Simulation summary

ordered Sn0.25Si0.25Ge0.5 [P3m1, no. 156], uniaxial strain ∥ [11-20]: +2.4% by DFT-PBE → average volume per atom 26.3 Å3/atom
Ti3TaNb4Ru8 [P4mm, no. 99], under 8 GPa by DFT-PBE → average volume per atom 14.9 Å3/atom
Si5C [I-4m2, no. 119] by optB88-vdW → average volume per atom 16.7 Å3/atom
ordered WGe0.5Si1.5 [Cm, no. 8], (001) biaxial strain, ε = -1.2% by DFT-PBE → average volume per atom 13.9 Å3/atom
TlGeI3 [Pm-3m, no. 221] by DFT (LDA) → average volume per atom 36.9 Å3/atom
tetragonal CsAuCl3 perovskite [I4/mmm, no. 139], uniaxial strain ∥ [001]: +2.4% by DFT-PBE → average volume per atom 33.6 Å3/atom; vs experiment: unstrained CsAuCl3 (I4/mmm): volume = 30.49 Å³/atom (diffraction)
alpha-germanium telluride [R3m, no. 160], (0001) biaxial strain, ε = +1.5% by DFT-PBEsol → average volume per atom 26.6 Å3/atom; vs experiment: unstrained GeTe (Fm-3m): volume = 27.16 Å³/atom (diffraction)
silver ferrite [Cmcm, no. 63], uniaxial strain ∥ [100]: +3% by PET-OMat-S (machine-learned potential) → average volume per atom 13.1 Å3/atom; vs experiment: unstrained AgFeO2 (R-3m): volume = 12.39 Å³/atom (diffraction)
VZrS2Te2 [P-6m2, no. 187] by DFT (LDA) (remark: doubtful) → average volume per atom 20.4 Å3/atom
magnesium diselenite [C2/c, no. 15] by SevenNet-l3i5 (machine-learned potential) → average volume per atom 14.1 Å3/atom
ordered Cd0.5Zn0.5S [P3m1, no. 156], (0001) biaxial strain, ε = +1.2% by Stillinger-Weber (force field) → average volume per atom 22.5 Å3/atom
ordered GeSe0.8Te0.2 [C2/m, no. 12], under 1.5 GPa by DFT-r2SCAN → average volume per atom 22.5 Å3/atom